InGa2Al3P6 (P3m1) | GGA-PBEsol | frequency of the lowest Γ-point optical mode (negative values denote imaginary frequencies): 41.99 1/cm
CaY2Ag2Au (I4mm, no. 107) | OFR2 | average volume per atom: 23.2 Å³ per atom
KRbLaYTe4 (P2/m, no. 10), +1.6% biaxial strain parallel to (001), zero out-of-plane strain | HSE06 hybrid DFT | frequency of the lowest Γ-point optical mode (negative values denote imaginary frequencies): 47.60 1/cm
CaScZn4 (Pmmm) | DFT-LDA | density of states N(E) averaged over approximately EF ± 0.2 eV: 0.569 states/eV per atom
zinc-blende mercuric selenide | r2SCAN+rVV10 | average volume per atom: 29.3 Å³ per atom [expt.: volume = 28.07 Å³/atom (diffraction)]
Zn2OCl2 (P-3m1) | rVV10 | average volume per atom: 16.4 Å³ per atom
rhombohedral potassium niobium oxide, +1% (11-20) biaxial strain | GW (G0W0@HSE06) | theoretical band-gap energy: 4.21 eV
CuCrSe2 (R3m), at 5 GPa | MACE-MPA-0 (machine-learned potential) (remark: without LO-TO splitting) | maximum zone-center phonon frequency (no LO-TO splitting): 271 1/cm
roquesite (copper indium disulfide), at 1.5 GPa | PBEsol0 | theoretical band-gap energy: 1.83 eV [expt.: CuInS2 (chalcopyrite, I-42d) at ambient pressure: band gap = 1.53 eV (300 K)]
Ta2NbSb (Ama2, no. 40) | LAK (remark: doubtful: it includes the strain energy of another functional's geometry) | formation enthalpy: -0.18 eV per atom
CsKCd2AsP (C2/m) | r2SCAN meta-GGA | P–neighbour distance averaged over the 3 closest atoms: 2.551 Å | As–neighbour distance averaged over the 3 closest atoms: 2.630 Å
antiperovskite Co3MgC (Pm-3m) | GGA-PBEsol | magnetic moment per atom: 0.20 Bohr magnetons per atom
Ag2CaPbCl6 (R3, no. 146) | r2SCAN meta-GGA | Γ-point frequency of the computational cell's topmost phonon branch: 230.3 1/cm
ordered Sb2S1.5Se0.5Te (R3m, no. 160) | r2SCAN+D3(BJ) (remark: doubtful: the gap is so narrow that the bands may be inverted) | electron effective mass: 0.68 m_0
TiMo2Mn (F-43m, no. 216), lattice parameters set to WMo2Mn values | HSE06 hybrid DFT | theoretical band-gap energy: 0.00 eV
CrIr3 (Pm-3m), +0.75% biaxial strain in the (110) plane | LAK | density of states N(E) averaged over approximately EF ± 0.2 eV: 0.645 states/eV per atom | average vF: 5.981 10⁵ m/s | DOS spin polarization near EF: 43.10 % | maximum spin magnetic moment on a single atom: 2.674 μB
Mn2FeIn (P4/mmm, no. 123) | AM05 | density of states N(E) averaged over approximately EF ± 0.2 eV: 1.060 states/eV per atom | average vF: 2.245 10⁵ m/s | DOS spin polarization near EF: 19.90 % | maximum spin magnetic moment on a single atom: 2.663 μB
PtPdCd (C2/m, no. 12) | GGA-PBEsol | Debye temperature derived from elastic moduli: 257.0 K
AuSbS2 (P-1, no. 2) | GGA-PBEsol | formation enthalpy: -0.12 eV per atom
Sc2SnGeO7 (Cm, no. 8) | MACE-MPA-0 (machine-learned potential) | incompressibility: 117 GPa
TiWCu (P4/nmm, no. 129) | GGA-PBEsol | average volume per atom: 14.3 Å³ per atom
inverse Heusler Fe2CoSi (F-43m, no. 216) | BEEF-vdW | density of states N(E) averaged over approximately EF ± 0.2 eV: 0.409 states/eV per atom | average vF: 4.065 10⁵ m/s | DOS spin polarization near EF: 44.52 % | maximum spin magnetic moment on a single atom: 2.651 μB
MgHfAuZn (F-43m) | GGA-PBEsol | density of states N(E) averaged over approximately EF ± 0.2 eV: 0.364 states/eV per atom | average vF: 6.729 10⁵ m/s | VRH shear modulus G: 46.81 GPa | polycrystalline Young's modulus (Hill): 124.0 GPa | single-crystal elastic constant C11: 150.0 GPa | single-crystal elastic constant C12: 101.0 GPa
ordered Sc0.8In0.2N (I4/m, no. 87) | GGA-PBEsol | single-crystal elastic constant C13: 120.6 GPa | single-crystal elastic constant C33: 377.1 GPa | single-crystal elastic constant C44: 154.9 GPa | Poisson's ratio (Voigt–Reuss–Hill average): 0.218 | polycrystalline longitudinal elastic wave velocity vl: 8.628 km s⁻¹ | polycrystalline shear wave velocity: 5.179 km s⁻¹